Within hybrid DFT (HSE06), SrCu2OSe (Cmcm) is found to have a computed electronic band gap of 0.60 eV.

In₅Se₅Cl (P2₁/m) was studied in r2SCAN+rVV10, where its computed electronic band gap equals 1.06 eV.

MgMnSe2 (P4/mmm) was studied in hybrid DFT (HSE06), where its computed electronic band gap equals 2.33 eV.

CsTl₂AsO₄ (Imm2) was studied in hybrid DFT (HSE06), where its computed electronic band gap equals 3.71 eV.

Within hybrid DFT (HSE06), Tl₂SiSeS₂ (P1̄) is found to have a computed electronic band gap of 2.39 eV.

Na3Cm2(BO3)3 (Amm2) was studied in hybrid DFT (HSE06), where its computed electronic band gap equals 4.82 eV.

C₁₅H₁₀N₄ (P1̄) was studied in hybrid DFT (HSE06), where its computed electronic band gap equals 1.40 eV.

RbTlTe₅ (Cm) was studied in hybrid DFT (HSE06), where its computed electronic band gap equals 0.42 eV.

Within DFT (r2SCAN), LaNbSn (P4/nmm) is found to have a computed electronic band gap of 0.00 eV.

Sc₅IrZn₄ (P4/mmm) was studied in DFT (r2SCAN), where its computed electronic band gap equals 0.00 eV.

Within hybrid DFT (HSE06), elpasolite K2NaScF6 (Fm-3m) is found to have a computed electronic band gap of 9.18 eV.

BeMnSi₂O₆ (C2/c) was studied in r2SCAN+U, where its computed electronic band gap equals 4.04 eV.

LaNb₂N₄ (Cmcm) was studied in hybrid DFT (HSE06), where its computed electronic band gap equals 0.00 eV.

Within DFT (r2SCAN), VCuZn₆ (P4/mmm) is found to have a computed electronic band gap of 0.00 eV.

Ca2Cu3O5 (Immm) was studied in hybrid DFT (HSE06), where its computed electronic band gap equals 2.59 eV.

BaPd₂As₂ (P4/nmm) was studied in hybrid DFT (HSE06), where its computed electronic band gap equals 0.00 eV. Experimentally, BaPd2As2 (P4/mmm) has a band gap of 0 eV (a metal, no gap).